First-principles data

hexagonal Laves phase ZrAl₂ was studied in LDA (remark: doubtful: it includes the strain energy of another functional's geometry), where its formation energy from the elements equals -0.57 eV per atom. When it is measured, the formation enthalpy is -162 kJ/mol, or -0.5597 eV/atom (Knudsen effusion).
A 2D sheet of SnMoS₂Se₂ (Pm) (1 ML) was studied in PBE+D3(BJ), where its formation energy from the elements equals -0.26 eV per atom.